First-principles data

With HSE06, we obtain for Al$_2$SeS$_2$ [I4$_1$md] a calculated band gap of 3.8 eV.

With GW (G0W0 from r²SCAN), we obtain for Y$_7$ScO$_{12}$ [C2/c] a calculated band gap of 6.1 eV.

Calculations on KGe (potassium germanide) [P$\bar{4}$3n] with HSE06 yield a calculated band gap of 1.5 eV.

With HSE06, we obtain for BaFe$_2$(SeO$_3$)$_4$ [P2/c] a calculated band gap of 3.5 eV.

With HSE06, we obtain for NaLiFe2Sn4O12 [C2] a calculated band gap of 3.5 eV.

Calculations on PbMgGa2N4 [I-42m] with HSE06 yield a calculated band gap of 1.6 eV.

With HSE06, we obtain for AgV$_2$O$_6$ [P$\bar{1}$] a calculated band gap of 1.9 eV.

With HSE06, we obtain for Ca$_2$V$_2$O$_7$ (calcium pyrovanadate) [P$\bar{1}$] a calculated band gap of 4.7 eV. Experimentally, it has a band gap of 2.67 eV (powder, UV-visible absorption edge).

With G0W0 with spin-orbit coupling, we obtain for monoclinic ZrO2 [P21/c] a calculated band gap of 5.6 eV. Measurements on it find a band gap of 5.5 eV.

Calculations on α-BaZr(PO$_4$)$_2$ with HSE06 yield a calculated band gap of 6.2 eV.

With HSE06, we obtain for LiMgH$_3$ [R3c] a calculated band gap of 5.2 eV.

With G0W0 with spin-orbit coupling, we obtain for ordered Mg$_{0.5}$Cd$_{0.5}$SnAs$_2$ [I$\bar{4}$] a calculated band gap of 0.8 eV.

With HSEsol, we obtain for AcAlO3 [Pm-3m] a calculated band gap of 5.5 eV.

Calculations on MgZrO$_3$ (magnesium zirconate) [R3c] with r²SCAN0 yield a calculated band gap of 7.7 eV.

With HSE06, we obtain for YMoO$_3$ [Pnma] a calculated band gap of 2.7 eV.

With r²SCAN+rVV10, we obtain for AgNbF6 [P42/mcm] a calculated band gap of 3.1 eV.